r2SCAN run on MoSi2-type Cr2Al finished: V/N = 12.4 Å^3/atom
MACE-MPA-0+D3(BJ) (machine-learned potential) run on cesium lead chloride (CsPbCl3) [#62] finished: V/N = 33.2 Å^3/atom; vs measured: CsPbCl3 (Pm-3m): volume = 35.22 Å³/atom (diffraction)